rhombohedral MoS$_{2}$, nanosheet, 4-layer slab by revPBE (remark: doubtful) → valence band maximum below the vacuum level 5.29 eV; vs experiment: MoS2 (2H monolayer, P63/mmc): ionisation energy = 6.02 eV (monolayer, UPS)
ScSb2Se4Br, sheet by hybrid DFT (HSE06) → valence band maximum below the vacuum level 5.63 eV